DFT results

When magnesite (MgCO3) (R-3c) ((11-20) in-plane biaxial strain of +1.5%) is calculated with PBE, the calculated direct band gap is 5.573 eV.
We ran PET-MAD-S 1.6 (machine-learned potential) on Al2NP (P-4m2) (using the Ga2NP cell parameters) and found that its bulk modulus B0 is 113 GPa.
When FeIr3PtNi3 (P-4m2) is calculated with PBE, the density of electronic states g(E) within roughly 0.2 eV on either side of the Fermi level is 1.202 states/eV per atom, the spin polarization ratio near the Fermi energy is 6.33 % and the maximum site-projected spin moment is 2.613 Bohr magnetons.
We ran PBE on Zn2SnGeO6 (R3) and found that its directionally averaged hole effective mass (harmonic mean) is 2.396 m_e.
When bcc Ga (Im-3m) is calculated with r2SCAN, the atomic volume is 18 Å3/atom. In the lab, Ga (Cmcm) shows a volume of 18.63 Å³/atom (220 K, diffraction).
We ran r2SCAN on Ti3Si3N8 (P-6) and found that its directionally averaged hole effective mass (harmonic mean) is 1.765 m_e.
When MgZnTi2O6 (R3) is calculated with PBE (remark: doubtful), the directionally averaged hole effective mass (harmonic mean) is 1.968 m_e.
We ran PBEsol on Sr3FeIrO6 (R-3c) and found that its maximum site-projected spin moment is 3.779 Bohr magnetons.
We ran BLYP on GeSiO4 (F-43m) (remark: doubtful) and found that its directionally averaged hole effective mass (harmonic mean) is 1.768 m_e.
When WMo4S10 (Cm) is calculated with GFN1-xTB (tight binding), the atomic volume is 17 Å3/atom.
When Ga2SeS (P-6m2) ((0001) in-plane biaxial strain of -3.6%) is calculated with rev-vdW-DF2 (remark: doubtful: two programs disagree under rev-vdW-DF2), the effective mass of electrons is 0.41 m_e.
When cubic perovskite KMgF3 is calculated with PBEsol+D3(BJ), the calculated direct band gap is 7.699 eV.
We ran EAM (force field) on Ag2Cu2Al (R3m) and found that its atomic volume is 15 Å3/atom.
We ran PET-MAD-S 1.6 (machine-learned potential) on Sn3Ge4Te7 (C2/m) (+3% (010) biaxial strain, out-of-plane dimension fixed) and found that its strain-induced change in total energy is 13.39 meV/atom and its mean in-plane normal stress in the tension-positive convention is 2.188 GPa.
We ran PET-MAD-S 1.6+D3(BJ) (machine-learned potential) on GeSi2N4 (Imma) and found that its E_form is -0.8 eV/atom.
We ran GFN1-xTB (tight binding) on GeSi3 (R3m) (at 3 GPa) (remark: without LO-TO splitting) and found that its highest optical phonon frequency at Γ is 471 cm⁻¹. Measurements on Si0.75Ge0.25 (diamond-type random alloy, Fd-3m) find a highest zone-centre phonon of 502 cm⁻¹ (film, 300 K, Raman scattering).
We ran PBEsol on InAlN2 (P3m1) (remark: doubtful: it includes the strain energy of another functional's geometry) and found that its E_form is -0.7 eV/atom.
We ran LDA on Nb2W2Mo (Cm) ((001) in-plane biaxial strain of -1.5%) and found that its density of electronic states g(E) within roughly 0.2 eV on either side of the Fermi level is 0.519 states/eV per atom.
We ran WC on rocksalt CsCl (Fm-3m) and found that its atomic volume is 39 Å3/atom. Experiment gives it a volume of 43.24 Å³/atom (diffraction).
We ran PBE on C15 NbCr2 ((111) in-plane biaxial strain of -2%) and found that its density of electronic states g(E) within roughly 0.2 eV on either side of the Fermi level is 1.067 states/eV per atom, its strain-induced change in total energy is 12.11 meV/atom and its mean in-plane normal stress in the tension-positive convention is -6.864 GPa.
We ran PBE on In3GaP2As2 (Cm) ((010) in-plane biaxial strain of +1.6%) and found that its a-axis length is 14.19 Å, its b lattice parameter is 4.165 Å, its lattice parameter c is 7.440 Å, its volumetric mass density is 4.802 g cm⁻³, its mean nearest-neighbour (NN) spacing is 2.545 Å and its minimum distance from As to its nearest neighbors is 2.552 Å.
We ran PBEsol on Ni2AgSn (Fm-3m) and found that its density of electronic states g(E) within roughly 0.2 eV on either side of the Fermi level is 0.551 states/eV per atom and its average Fermi velocity is 6.293 10⁵ m/s.
When LaSm3Cr4O12 (Pm) is calculated with PBE+U, the a-axis length is 5.446 Å, the b lattice parameter is 7.782 Å, the lattice parameter c is 5.620 Å and the lattice angle β of the conventional cell is 90.00 deg.
We ran r2SCAN on LiAg2Cd (Fm-3m) and found that its density of electronic states g(E) within roughly 0.2 eV on either side of the Fermi level is 0.296 states/eV per atom and its average Fermi velocity is 12.08 10⁵ m/s.
When SnGe5 (C2/m) ((001) in-plane biaxial strain of +0.5%) is calculated with LDA, the strain-induced change in total energy is 0.505 meV/atom and the mean in-plane normal stress in the tension-positive convention is 0.669 GPa.
When SnSe (P63/mmc) is calculated with PET-MAD-S 1.6 (machine-learned potential) (remark: doubtful: it includes the strain energy of another functional's geometry), the E_form is -0.4 eV/atom. Experimentally, SnSe (Pnma) has a formation enthalpy of -21.7 kcal/mol, or -0.471 eV/atom (298 K, hot-zone calorimetry).
We ran HSE06+D3(BJ) on Cs6OBr4 (R-3c) ((0001) in-plane biaxial strain of -0.8%) and found that its calculated E_gap is 2.9 eV.
When IrAl (Pnma) is calculated with PBEsol, the density of electronic states g(E) within roughly 0.2 eV on either side of the Fermi level is 0.458 states/eV per atom.
When Co3Fe (Pm-3m) (using the Pt3Fe cell parameters) is calculated with EAM (force field), the polycrystalline longitudinal sound velocity is 4.176 km/s, the aggregate shear-wave velocity VS is 2.163 km/s and the Debye temperature ΘD from the average sound velocity is 299.7 K.
When GeSnSSe (P4/mmm) is calculated with PBE, the atomic volume is 24 Å3/atom.
When AlN ((11-20) in-plane biaxial strain of -4.5%) is calculated with PBE, the static k value is 9. When unstrained AlN (P63mc) is measured, the static permittivity is 8.7 (at 10 GHz).
When LaScO3 (C2/m) (pressure: 3 GPa) is calculated with LDA, the calculated E_gap is 3.6 eV. When LaScO3 (Pnma) at ambient pressure is measured, the band gap is 6.0 eV (onset of optical conductivity).